With HSE06@PBE, we obtain for orthorhombic KCNS a calculated band gap E_g of 5.14 eV. With PBEsol, we obtain for orthorhombic IrSn4 [Ccce] (under biaxial strain of -1.2% in the (010) plane) a calculated band gap E_g of 0.00 eV. When unstrained IrSn4 (I41/acd) is measured, the band gap is 0 eV (a metal, no gap).